First-principles data

Compound & Symmetry & System & expt. & Method & Remark & Average volume per atom [Å³ per atom] \\
\hline
GeSSe & P3m1 & - & - & PBE+D3(BJ) & - & 21 \\
α′-V2NaO5 & - & starting structure Pmn2_1 & volume = 12.25 Å³/atom (295 K, diffraction) & PBEsol & - & 12 \\
VWS4 & P-6m2 & - & - & PBE+D3(BJ) & - & 17 \\
MnYbO2 & R-3m & - & - & PBE & not the ground state & 12 \\
niningerite (magnesium sulfide) & - & 10 GPa & MgS (Fm-3m) at ambient pressure: volume = 17.61 Å³/atom (diffraction) & PBE & - & 16 \\
B4N3P & Cm & -0.75% equibiaxial strain in (001) & - & PBEsol & - & 7 \\
hexagonal close-packed aluminum & - & relaxed from hcp & Al (Fm-3m): volume = 16.60 Å³/atom (diffraction) & revPBE+D3(BJ) & - & 15 \\
hexagonal GaInO3 & P6_3/mmc & -3% equibiaxial strain in (11-20) & unstrained GaInO3 (P63/mmc): volume = 11.42 Å³/atom (diffraction) & PET-OMat-S (machine-learned potential) & - & 12 \\